Task: estimate the AM05 result for AlCu [#166].
Answer: density of states within about 0.2 eV of the Fermi energy 0.300 states/eV per atom and ⟨v_F⟩ 9.477 10⁵ m/s

Q: What does DFT (PBEsol) give for ZrNb2MoN4 [P2/m] (-0.8% uniaxial strain along [010])?
A: The density of states within about 0.2 eV of the Fermi energy is 0.285 states/eV per atom, the elastic strain energy is 0.804 meV/atom and the axial stress under uniaxial loading (tensile positive) is -2.916 GPa.

Task: estimate the MACE-MPA-0 (machine-learned potential) result for TaNbO₅ [#107].
Answer: E_f -2.76 eV atom⁻¹

Task: estimate the DFT (PBEsol) result for MgAg₂SnS₄ [#82].
Answer: electron effective mass m* 0.14 mₑ

Q: What does DFT (PBEsol) give for PtNi3Si4 [Pmc21] (+3% biaxial strain in the (001) plane)?
A: The density of states within about 0.4 eV of the Fermi energy is 0.347 states/eV per atom.

Q: What does DFT (PBE) give for Ba₂PbHf₃O₉ [#123] (-0.75% biaxial strain in the (110) plane)?
A: The lattice constant a is 4.181 Å, the c-axis length is 12.46 Å, the mass density is 8.856 g/cc, the mean nearest-neighbour distance is 2.250 Å, the minimum first-shell distance around Pb is 2.931 Å and the largest Pb–ligand distance in the first coordination shell is 2.975 Å.

Task: estimate the DFT (r2SCAN) result for Ta₆CN₅ [#10].
Answer: density of states within about 0.4 eV of the Fermi energy 0.352 states/eV per atom

When Fe (Im-3m) is measured, the shear modulus is 82 GPa (polycrystal, electrolytic), the Young's modulus is 212 GPa (polycrystal, 293 K, flexural resonance), the C11 is 237 GPa (α, single crystal), the C12 is 141 GPa (α, bcc, single crystal, 298 K), the C44 is 116.5 GPa (single crystal, 298 K, adiabatic) and the Poisson's ratio is 0.29 (α, bcc).
Q: What does LAK give for bcc Fe [#229] (remark: doubtful)?
A: The arithmetic mean of the Voigt and Reuss shear moduli is 66.66 GPa, the E_Hill is 174.5 GPa, the elastic constant C11 is 197.1 GPa, the elastic constant C12 is 130.0 GPa, the elastic constant C44 is 105.2 GPa and the polycrystalline Poisson's ratio ν (Hill average) is 0.309.

Task: estimate the DFT (r2SCAN) result for Sn₂C₃Si₃ [#8].
Answer: density of states within about 0.2 eV of the Fermi energy 0.100 states/eV per atom

Q: What does PET-OMat-S (machine-learned potential) give for MnPd [#166] (remark: not the ground state)?
A: The E_f is -0.07 eV atom⁻¹.

Q: What does AM05 give for Ni4GeSi3 [Pm] (+3% biaxial strain in the (001) plane)?
A: The density of states within about 0.2 eV of the Fermi energy is 0.278 states/eV per atom.

Task: estimate the DFT (PBEsol) result for Cu₅AuSn₂ [#38] (+1% biaxial strain in the (010) plane, other dimensions held).
Answer: density of states within about 0.2 eV of the Fermi energy 0.262 states/eV per atom

Task: estimate the HSE06@PBE result for MgCd2ZnTe4 [Cm] (+4.5% shear strain between [100] and [010]).
Answer: calculated minimum direct band gap 1.783 eV

Task: estimate the DFT (PBE) result for MnFe₂Ni₃ [#10] (+1% biaxial strain in the (001) plane).
Answer: density of states within about 0.2 eV of the Fermi energy 0.707 states/eV per atom, spin polarisation of the electronic states near the Fermi level -35.94 %, maximum local spin moment 3.302 μB, elastic strain energy 2.404 meV/atom and mean in-plane normal stress in the tension-positive convention 3.360 GPa

Task: estimate the hybrid DFT (HSE06) result for SnMgO₂ [#6] (at 1.5 GPa).
Answer: calculated minimum direct band gap 2.284 eV

Task: estimate the DFT (r2SCAN) result for Mn₃Zn [#139].
Answer: net magnetization 0.64 μB/atom

Task: estimate the PBE+U result for Tl₃NiF₆ [#225].
Answer: maximum local spin moment 1.770 μB

Q: What does DFT (PBEsol) give for As3Sb [Pm] (at 0.5 GPa)?
A: The mean atomic volume is 23.0 Å^3/atom.

Task: estimate the DFT (LDA) result for NiAuRuAl [Pmmm] (at 9 GPa).
Answer: density of states within about 0.2 eV of the Fermi energy 0.818 states/eV per atom and ⟨v_F⟩ 2.615 10⁵ m/s

Q: What does PET-OMat-S (machine-learned potential) give for ZrVN2 [P4/mmm] (at 2.5 GPa)?
A: The mean atomic volume is 10.6 Å^3/atom.

Task: estimate the TPSS result for niningerite (MgS).
Answer: calculated minimum direct band gap 3.972 eV

Q: What does DFT (r2SCAN) give for TiNbO4 [P21]?
A: The density of states within about 0.4 eV of the Fermi energy is 0.456 states/eV per atom.

Task: estimate the DFT (PBE) result for VTa₂NbN₄ [#156].
Answer: E_f -0.79 eV atom⁻¹

Q: What does DFT (LDA) give for MnGa₄ [#229] (remark: doubtful: it includes the strain energy of another functional's geometry)?
A: The E_f is -0.21 eV atom⁻¹.